Computed values

Hg$_{4}$Mg$_{3}$Se$_{2}$Te$_{5}$ (R3m, No. 160), under 2 GPa pressure
functional: r²SCAN
calculated band gap: 0.3 eV

NbTaZr (P3m1, No. 156), -1.2% isotropic strain within the (0001) plane
functional: WC
volume: 19 Å³ per atom

SnTi$_{2}$N (P6$_{3}$/mmc, No. 194)
functional: r2SCAN-L
volume: 15 Å³ per atom

VBiCl$_{6}$ (R$\bar{3}$, No. 148), uniaxial strain ∥ [0001]: -2%
functional: HSEsol
largest spin moment on one atom: 1.876 μB

NiNb$_{5}$ (P4/mmm, No. 123)
functional: r²SCAN
volume: 17 Å³ per atom
experimental value: NiNb5 (Fd-3m): volume = 16.44 Å³/atom (diffraction)

H6SeSBr2 (R3m), -1% biaxial strain in the (0001) plane
functional: rev-vdW-DF2
remark: doubtful: it relaxed to a cell whose proportions differ from the given one's by over 8%
hole mass (harmonic mean over directions): 0.747 m_e
energy relative to the unstrained cell: 0.306 meV/atom
mean in-plane stress, positive in tension: -0.302 GPa

Rh$_{3}$Pu (Pm$\bar{3}$m, No. 221), +2% isotropic strain within the (110) plane
functional: GGA-PBEsol
volume: 16 Å³ per atom
experimental value: unstrained Rh3Pu (Pm-3m): volume = 16.11 Å³/atom (diffraction)

AlMgAg$_{2}$Sc$_{4}$ (R$\bar{3}$m, No. 166)
functional: r²SCAN
lattice constant a: 4.885 Å
lattice constant c: 24.03 Å
density: 4.481 g/cm³
mean distance to the nearest neighbour: 2.937 Å
shortest distance from Ag to its first shell of neighbours: 2.920 Å
longest distance from Ag to its first shell of neighbours: 3.543 Å

Hg$_{3}$GeS$_{2}$Se$_{2}$ (Cmmm, No. 65)
functional: TASK
reflectance at 589 nm: 36.65 %
refractive index at 589 nm: 3.124
extinction coefficient at 589 nm: 1.648
refractive index at 193 nm: 1.129
extinction coefficient at 193 nm: 1.684

ScSCl (Pmmn)
functional: optPBE-vdW
volume: 24 Å³ per atom

KGa6 (Pm-3m)
functional: LDA
energy of formation: 0.1 eV per atom

cubic ZrO$_{2}$
functional: rVV10+U
shear modulus (Hill average): 102.6 GPa
Young's modulus (Hill average): 268.7 GPa
elastic constant C11: 514.8 GPa
elastic constant C12: 95.75 GPa
elastic constant C44: 60.79 GPa
experimental value: Young's modulus = 200 GPa (cubic, ceramic, 293 K), C11 = 410 GPa (cubic, single crystal), C12 = 110 GPa (cubic, single crystal), C44 = 60 GPa (cubic, single crystal); ZrO2 (baddeleyite, P21/c): shear modulus = 97 GPa